Computed values

| compound | symmetry | case | functional | computed band gap [eV] | measured |
|---|---|---|---|---|---|
| LuBeAlC2 | P3m1 | start: HSE06 | GW (G0W0@HSE06) | 1.3 | - |
| Tl2MgF4 | I4/mmm | - | DD-r2SCANH with spin-orbit coupling | 5.7 | - |
| LiVMoO6 | R3 | - | DFT-HSE06 | 3.8 | - |
| K5AuO2I2 | Pbam | - | DFT-HSE06 | 3.5 | - |
| TlOCl | R-3m | - | r2SCAN+rVV10 | 1.2 | - |
| RbLiCoH5 | Pmmm | - | DFT-r2SCAN | 1.0 | - |
| Li2Ti3CuBi3 | P6_3/mcm | - | r2SCAN+rVV10 | 0.0 | - |
| Y3HgInCl12 | Cm | - | DFT-HSE06 | 1.1 | - |
| Sr4NiAu | P2_1/m | - | DFT-r2SCAN | 0.0 | - |
| CaSiP2 | I-42d | - | DD-r2SCANH | 2.2 | - |
| Sn2(BO3)Cl | P321 | - | DD-r2SCANH with spin-orbit coupling | 4.4 | - |
| triclinic CuWO4 | - | - | DFT-HSE06 | 3.5 | band gap = 2.3 eV (triclinic, wolframite-related, 300 K, optical absorption) |